Computed values

orthorhombic BeCd₄S₂Se₃ (#44) by DFT (PBEsol) -> volume 24 Å^3/atom
monoclinic AlIn₂GaPSb₃ (#6) by DFT (r2SCAN) -> volume 30 Å^3/atom
wurtzite-stannite MgCu₂SiSe₄, uniaxial strain ε = +1.2% along [010] by DFT (PBEsol) -> volume 22 Å^3/atom; vs observed: unstrained MgCu2SiSe4 (Pmn21): volume 21.98 Å³/atom (293 K, diffraction)
monoclinic Ba₂Ag₂Cd₂S₅ (#12) by SG4 -> volume 23 Å^3/atom
trigonal Pt₂Au (#164) by HSE12 -> volume 16 Å^3/atom
tetragonal Cs₂SrCdBi₂ (#115) by LAK -> volume 46 Å^3/atom
tetragonal TiZnIn₂ (#123) by AM05 -> volume 18 Å^3/atom
rock-salt LiBr by PET-OMAD-S (machine-learned potential) -> volume 20 Å^3/atom; vs observed: volume 20.81 Å³/atom (diffraction)
orthorhombic Y₂O₃ (#60), at p = 5 GPa by DFT (PBEsol) -> volume 13 Å^3/atom; vs observed: Y2O3 (Ia-3) at ambient pressure: volume 14.87 Å³/atom (diffraction)
VNi (P4/mmm) by DFT (PBEsol) -> volume 11 Å^3/atom
tetragonal HfTaSi (#129) by PET-OMAD-S (machine-learned potential) -> volume 17 Å^3/atom
MgCoGe (P4/nmm), +1.5% biaxial strain in the (001) plane by HISS -> volume 15 Å^3/atom
tetragonal Hf₂CO (#129) by hybrid DFT (HSE06) -> volume 12 Å^3/atom
MgHg5Se4Te2 (P31m) by DFT (PBEsol) -> volume 30 Å^3/atom
rhombohedral SnSi₇ (#146) by GFN1-xTB (tight binding) -> volume 21 Å^3/atom
monoclinic Te₄AsP₃Se₂ (#8) by vdW-DF-cx -> volume 25 Å^3/atom
zircon-type LuPO4 (I41/amd), at 6 GPa by PET-OMAD-S (machine-learned potential) -> volume 11 Å^3/atom; vs observed: LuPO4 (I41/amd) at ambient pressure: volume 11.45 Å³/atom (diffraction)
Ca3CdF8 (Pm-3m) by hybrid DFT (HSE06) -> volume 14 Å^3/atom
monoclinic ZrSn₃O₈ (#8) by optPBE-vdW -> volume 15 Å^3/atom
Ti3CuN2 (P63/mmc) by hybrid DFT (HSE06) -> volume 11 Å^3/atom
tetragonal Al₅As₄Sb (#119) by DFT (r2SCAN) -> volume 24 Å^3/atom
tetragonal Y₂ZnAl (#123) by PET-OMAD-S (machine-learned potential) -> volume 22 Å^3/atom
monoclinic BeAu₂I₃Br (#8) by SevenNet-l3i5 (machine-learned potential) -> volume 37 Å^3/atom
cubic ZrV₄W (#216), at p = 9 GPa by HISS -> volume 14 Å^3/atom